Simulation summary

YAl2N3 [P-3m1] / WC / calculated smallest direct gap 1.405 eV
beta-tridymite SiO2 [P63/mmc], at 2 GPa / DFT-PBE / calculated smallest direct gap 5.421 eV [measured: SiO2 (P42/mnm) at ambient pressure: optical gap 8.75 eV (single crystal, 290 K, optical absorption threshold)]
t-hafnia, external pressure of 8 GPa / GW (G0W0 from PBE) / calculated smallest direct gap 6.313 eV [measured: HfO2 (monoclinic, P21/c) at ambient pressure: smallest direct gap 5.61 eV (powder, 300 K, diffuse reflectance)]
trigonal Al3 As2 Sb1 [P3m1], +0.75% [11̄00] uniaxial strain / DFT-r2SCAN / calculated smallest direct gap 0.736 eV
rhombohedral Al1 Ga1 Mg1 O4 [R3m] / DFT-HSE06 / calculated smallest direct gap 4.706 eV
cubic sodium thioarsenate [P4̄3m] / WC / calculated smallest direct gap 2.896 eV
monoclinic Al2 Ga1 N4 Y1 [Pm] / GW (G0W0 from PBE) / calculated smallest direct gap 3.825 eV
2H-tungsten diselenide [P6₃/mmc], +1.5% biaxial strain parallel to (0001) / rSCAN / calculated smallest direct gap 1.484 eV [measured: unstrained WSe2 (P63/mmc): smallest direct gap 1.69 eV (0 K, reflectance of the A exciton)]
orthorhombic Br5 Cl1 Cs2 Pb2 [Fmm2], (010) in-plane biaxial strain of -2.4%, no out-of-plane cell relaxation / DFT (LDA) / calculated smallest direct gap 1.362 eV
4H-Si [P63/mmc] / DFT-HSE06 / calculated smallest direct gap 2.075 eV [measured: Si (Fd-3m): smallest direct gap 3.4 eV (298 K, at Γ)]
Na3BN2 [P21/c], +1.6% biaxial strain in the (100) plane, other dimensions held / HSE06@PBE / calculated smallest direct gap 2.902 eV
tetragonal Mo1 O6 W1 [P4/mmm] / r2SCAN+rVV10 / calculated smallest direct gap 0.505 eV